Calculated properties

Task: estimate the optPBE-vdW result for a EuPtGe3(100) slab (#107) (film 8.9 angstroms in thickness) (remark: doubtful).
Answer: density of states N(E) averaged over approximately EF ± 0.2 eV 1.091 states/eV per atom

Q: What does r2SCAN+D3(BJ)-ATM give for a Hf4CN3(11-20) slab (#164) (film 7.9 angstroms in thickness)?
A: The density of states N(E) averaged over approximately EF ± 0.2 eV is 0.486 states/eV per atom.

Task: estimate the DFT (r2SCAN) result for CdHg2Zn2S5 (#160).
Answer: theoretical Eg^dir 0.669 eV

Q: What does DFT (PBEsol) give for HfPdIn (#189)?
A: The density of states N(E) averaged over approximately EF ± 0.2 eV is 0.518 states/eV per atom.

Task: estimate the DFT (r2SCAN) result for the (110) surface of VNiGe (Pnma) (9.3 Å film).
Answer: surface formation energy 2.12 J m⁻²

Task: estimate the DFT (r2SCAN) result for a BaCa6(10-10) slab (#148) (film 9.5 angstroms in thickness).
Answer: density of states N(E) averaged over approximately EF ± 0.2 eV 1.507 states/eV per atom

Task: estimate the DFT (PBEsol) result for In2Ga3N5 (#119).
Answer: theoretical largest spacing between adjacent energy levels near the Fermi level 0.498 eV and theoretical highest occupied to lowest unoccupied eigenvalue gap 0.498 eV
Measurements on In2Ga3N5 (alloy, P63mc) find a band gap of 2.05 eV (film, optical transmission).

Task: estimate the hybrid DFT (HSE06) result for a CdHgTe2(110) slab (#122) (film 11.5 angstroms in thickness).
Answer: theoretical Eg^dir 1.482 eV